First-principles data

We ran DFT-PBE on Os (P63/mmc) (remark: without LO-TO splitting) and found that its highest-frequency Γ mode without LO–TO splitting is 218 1/cm.
Experiment gives ZnO (P63mc) a highest zone-centre phonon of 552 cm⁻¹ (the silent B1 mode, at 10 K, by inelastic neutron scattering, on a single crystal). When zinc-blende ZnO (biaxially strained by +1.2% in the (001) plane) is calculated with PET-OMat-S+D3(BJ) (machine-learned potential) (remark: without LO-TO splitting), the highest-frequency Γ mode without LO–TO splitting is 378 1/cm.
We ran DFT (LDA) on MgHgS2 (P-4m2) (remark: without LO-TO splitting) and found that its highest-frequency Γ mode without LO–TO splitting is 359 1/cm.
Experimentally, PbWO4 (I41/a) has a highest zone-centre phonon of 905 cm⁻¹ (scheelite, Ag W-O stretch, Raman). When scheelite-type PbWO4 (I41/a) is calculated with PET-OMAD-S (machine-learned potential) (remark: without LO-TO splitting), the highest-frequency Γ mode without LO–TO splitting is 887 1/cm.
We ran DFT (r2SCAN) on fluorite-type CoSi2 (+2% strain along [110], no Poisson relaxation) (remark: without LO-TO splitting) and found that its highest-frequency Γ mode without LO–TO splitting is 340 1/cm.
In experiments on Li2O (Fm-3m), the highest zone-centre phonon is 520 cm⁻¹ (antifluorite, powder, Raman spectroscopy). We ran DFT-PBEsol on Li2O (Fm-3m) (remark: without LO-TO splitting) and found that its highest-frequency Γ mode without LO–TO splitting is 539 1/cm.
When Pt2Ga3 (P-3m1) is calculated with PET-OMAD-S (machine-learned potential) (remark: without LO-TO splitting), the highest-frequency Γ mode without LO–TO splitting is 215 1/cm.
When Heusler MgNi2In (Fm-3m) is calculated with DFT-PBEsol (remark: without LO-TO splitting), the highest-frequency Γ mode without LO–TO splitting is 288 1/cm.